wurtzite lithium chloride / r2SCAN meta-GGA (remark: doubtful) / average volume per atom 20.3 Å^3/atom; vs measured: LiCl (Fm-3m): volume 17.00 Å³/atom (diffraction)
NaNi2BiO4 in P4/nmm / PBE+U / average volume per atom 15.0 Å^3/atom
wurtzite cadmium(II) sulfide in P63mc / MACE-MPA-0 (machine-learned potential) / average volume per atom 26.3 Å^3/atom; vs measured: volume 25.12 Å³/atom (diffraction)
NaCuB2Te4 in I422, at 2 GPa / DFT (PBEsol) / unit cell dimension a 7.428 Å / unit cell dimension c 5.933 Å / ρ 6.276 g/cc / average distance from each atom to its closest neighbor 2.445 Å / minimum first-shell coordination distance d_min of Te 2.271 Å / distance from tellurium to the furthest atom in its first coordination sphere 2.271 Å